DFT results

formula, space group, case, functional, remark, result, experimental value
L12 AuCu3, Pm-3m, -, r²SCAN, -, mean density of states in a window of roughly ±0.2 eV centred on EF 0.257 states/eV per atom; mean Fermi velocity ⟨vF⟩ 9.003 10⁵ m/s, -
MgYScPt2, F222, -, GGA-PBEsol, -, volume 20.3 Å³ per atom, -
Hf2N2Se, P63/mmc, +1.5% biaxial strain in the (0001) plane, DFT-LDA, -, strain energy Es 7.351 meV atom⁻¹; ⟨σ∥⟩ (tension positive) 5.409 GPa, -
CaB2C2, Pnnm, -, DFT-LDA, -, mean density of states in a window of roughly ±0.2 eV centred on EF 0.072 states/eV per atom, -
WTi2VC4, R3m, -, r²SCAN, -, volume 9.9 Å³ per atom, -
Sr5MgS6, C2/m, +1.2% uniaxial strain parallel to [010], GGA-PBEsol, -, "strain energy Es 0.857 meV atom⁻¹; σ (uniaxial, tension positive) 0.910 GPa", -
Li5NBr2, Immm, shear strain of +3.38% between the [010] and [100] directions, r²SCAN, without LO-TO splitting, highest optical phonon frequency at Γ 654 cm-1, -
ordered Cs0.5Li0.5CuBr2, I222, "uniaxially strained by +1% along [100], zero transverse strain", vdW-DF3-opt1, -, "strain energy Es -0.040 meV atom⁻¹; σ (uniaxial, tension positive) 0.237 GPa", -
MoCu2Ni, P4/mmm, -, HSE, "doubtful: a missing or small moment may come from starting with too little spin, or none", lowest ω_opt(Γ) (< 0 if imaginary) 87.57 cm-1, -
PdNiGe, P4/nmm, -, GGA-PBEsol, -, mean density of states in a window of roughly ±0.2 eV centred on EF 0.167 states/eV per atom, -
hexagonal Sc3In, P63/mmc, -, PET-OMAD-S (machine-learned potential), -, lowest ω_opt(Γ) (< 0 if imaginary) 90.42 cm-1, -
Ag2PbBr4, C2/m, -, rev-vdW-DF2, doubtful: it includes the strain energy of another functional's geometry, ΔHf -0.73 eV per atom, -
AgZnGe, F-43m, -, r²SCAN, -, calculated bandgap energy 0.00 eV, -
MnGaSn, I4mm, -, LDA (VWN), -, magnetic moment 0.00 μB/atom, -
hcp cobalt metal, P63/mmc, +2% uniaxial strain parallel to [1-100], HSE, doubtful: it relaxed to a cell whose proportions differ from the given one's by over 8%, "mean density of states in a window of roughly ±0.2 eV centred on EF 0.445 states/eV per atom; spin polarization near the Fermi level -52.05 %; highest spin magnetic moment among all atomic sites 2.224 Bohr magnetons; strain energy Es -19.27 meV atom⁻¹; σ (uniaxial, tension positive) -0.928 GPa", "unstrained Co (P63/mmc): ordered moment = 1.71 μB (powder, for Co)"
Sc2Ni2Pb, Immm, -, GGA-PBEsol, -, volume 17.2 Å³ per atom, -
Li2YScSe3S, Pm, -, GGA-PBEsol, -, volume 20.4 Å³ per atom, -
ZrAuLi, I4mm, -, MS-B86bl, -, calculated bandgap energy 0.00 eV, -
InSb3Se3Te3, Pm, -, r2SCAN+rVV10, -, volume 29.7 Å³ per atom, -
Lu2ZnC, P63/mmc, -, GGA-PBEsol, -, lowest ω_opt(Γ) (< 0 if imaginary) 27.17 cm-1, -
CaCuGa2Ge, I4mm, -, GGA-PBEsol, -, bulk modulus B 73 GPa, -
TaTiRu6, P4/mmm, -, r²SCAN, -, mean density of states in a window of roughly ±0.2 eV centred on EF 1.135 states/eV per atom, -
Pd2CuZn5, I4/mmm, -, vdW-DF-cx, -, mean density of states in a window of roughly ±0.2 eV centred on EF 0.311 states/eV per atom, -
lutetium orthoniobate (LuNbO4), C2/m, -, GGA-PBEsol, doubtful, average lattice thermal conductivity at room temperature 6.152 W/mK; orientation-averaged phonon thermal conductivity at room temperature for isotopically pure material 6.155 W/mK, -
CsYIn2Br6, R3, on the lattice of CsLaIn2Br6, HISS, -, "calculated direct gap Eg,dir 4.507 eV", -
Ga2Al3O8, C2/m, "+2% biaxial strain parallel to (010), zero out-of-plane strain", SevenNet-0 (machine-learned potential), -, strain energy Es 8.999 meV atom⁻¹; ⟨σ∥⟩ (tension positive) 6.791 GPa, -
SrSn2Bi, P4/mmm, -, PET-MAD-S 1.6 (machine-learned potential), -, volume 29.8 Å³ per atom, -
lunar caustic (AgNO3), R3c, -, DFT-LDA, -, calculated bandgap energy 1.49 eV, -
MgAg2SnSe4, P-42m, -, SevenNet-l3i5 (machine-learned potential), -, elastic stiffness coefficient c44 15.92 GPa; Hill-averaged Poisson ratio 0.371; polycrystalline P-wave velocity 3.507 km/s; S-wave velocity of the polycrystalline material 1.588 km/s; θD from the mean sound velocity 174.8 K, -
BaInAs, P3m1, -, PET-MAD-S 1.6 (machine-learned potential), -, elastic stiffness coefficient c44 31.39 GPa; Hill-averaged Poisson ratio 0.253; polycrystalline P-wave velocity 3.499 km/s; S-wave velocity of the polycrystalline material 2.011 km/s; θD from the mean sound velocity 207.9 K, -
ringwoodite (dimagnesium silicate), -, -, r²SCAN, -, a-axis length 8.052 angstrom; crystal density 3.580 g/cm^3; average nearest-neighbor distance 1.778 angstrom; avg. distance from Si to its 4 NNs 1.665 angstrom, "a = 8.065 Å (γ, spinel type (ringwoodite), single crystal), density = 3.56 g/cm³ (spinel, 298 K)"
NbW4Mo, C2/m, +3% uniaxial strain along [010], WC, -, volume 16.2 Å³ per atom, -